formula  symmetry  case  functional  remark  electronic permittivity  lab value
B1 RbBr  -  on the r2SCAN+rVV10 structure  r2SCAN+rVV10 with independent particles and r2SCAN+rVV10's gap  -  2.66  electronic permittivity = 2.33 (NaCl structure, square of refractive index)
Bi2Mo2O9  P21/c  -  HSE06+D3  D3 may have made this false  4.71  -
YAlO₃  Pnma, no. 62  on the r2SCAN+rVV10 structure  r2SCAN meta-GGA  -  3.85  electronic permittivity = 3.625 (orthorhombic distorted perovskite (Pbnm), single crystal, along b, 300 K, spectroscopic ellipsometry)
Ca4PrO(BO3)3  Cm  -  r2SCAN meta-GGA  -  3.05  -
BaDy₂CuO₅  Pnma, no. 62  -  HSE06 hybrid DFT  -  4.21  -
orthorhombic GdAlO₃  -  on the r2SCAN+D3 structure  HSE06 hybrid DFT  on the structure from r²SCAN+D3  3.93  -
barite-type PbSO₄  -  -  PBE0  -  3.27  -
corundum-type Mg₄Nb₂O₉  -  -  PBE0  -  3.62  -
B2 TlCl  -  -  r2SCAN0  -  4.57  electronic permittivity = 5.1 (table mostly at 300 K)
alpha-GeSe  Pnma  -  r2SCAN+D3  D3 may have made this false  12.2  -
TbPO4  I41/amd  -  BLYP  -  3.23  -
NaI  Fm3̄m, no. 225  -  B3LYP  -  3.04  electronic permittivity = 2.96 (squared refractive index extrapolated from visible to infinite wavelength)